## TaMo3Se2S6 (Pmm2), neutral selenium vacancy, Se-rich chemical potentials
r2SCAN+rVV10 results
formation energy: 3.03 eV

## HgCdSi2As4 (P2221)
r2SCAN results
density: 5.79 g/cm³
energy above competing phases: 19 meV/atom
cohesive energy: 2.91 eV/atom

## SrGa12O19 (P63mc)
HSE06 results
calculated least direct gap: 4.02 eV
calculated band gap with spin-orbit coupling: 4.02 eV
density: 6.13 g/cm³
energy above competing phases: 15 meV/atom

## boron subarsenide (B6As)
r2SCAN+rVV10 results
calculated band gap: 2.84 eV
experiment: band gap 3.37 eV (294 K, photoluminescence)

## Ba5VMo4O20 (P-1)
r2SCAN+U results
density: 4.78 g/cm³
energy above competing phases: 46 meV/atom

## (AsF5)15(COF4) (Pm)
rev-vdW-DF2 results
formation energy: -2.02 eV/atom

## MgNiAl6Nb2V6O32 (R3)
r2SCAN+rVV10 results
shear modulus: 40 GPa
Young's modulus: 100 GPa

## NiCuBi2 (P-3m1)
r2SCAN results
formation energy: 0.06 eV/atom